DFT results

r2SCAN predicts that half-Heusler HfPtSn has a calculated band gap of 1.05 eV.
HSE06 predicts that Rb2MnSc2S6 (C2/m) has a calculated band gap of 1.22 eV.
HSE06 gives Rb3CeBi3S8 (R-3m) a calculated band gap of 2.16 eV.
r2SCAN+rVV10 predicts that K6CdTe4 (P6_3mc) has a calculated band gap of 1.91 eV. In experiments on it, the band gap is 2.51 eV (powder, optical).
HSE06 predicts that BiAlV2O8 (P-3m1) has a calculated band gap of 3.91 eV.
r2SCAN+U predicts that Pr3MoO7 (P212121) (remark: 4f levels left out) has a calculated band gap of 1.68 eV.
HSE06 predicts that Tl5SbO5 (Cmc21) has a calculated band gap of 2.06 eV.
r2SCAN+rVV10 gives SiPBr (Pmn21) a calculated band gap of 2.29 eV.
HSE06 predicts that Lu3NbO7 (P-1) has a calculated band gap of 4.31 eV. When Lu3NbO7 (alloy, Fm-3m) is measured, the band gap is 3.8 eV (absorption edge in optical transmission).
HSE06 gives RbAg2AuS2 (C2/m) a calculated band gap of 2.37 eV.
HSE06 predicts that FrK2Br3 (P-3m1) has a calculated band gap of 5.22 eV.
HSE06 predicts that La7AsN5 (Cmcm) has a calculated band gap of 0.00 eV.
HSE06 gives Cs2MnI6 (Fm-3m) a calculated band gap of 0.00 eV.
r2SCAN+rVV10 predicts that NaCa2ScCl8 (P2/m) has a calculated band gap of 4.19 eV.
HSE06 predicts that Na2Ca3NpS6 (C2/m) has a calculated band gap of 2.83 eV.
HSE06 gives Ba2Eu2SbAsO (I4mm) a calculated band gap of 0.21 eV.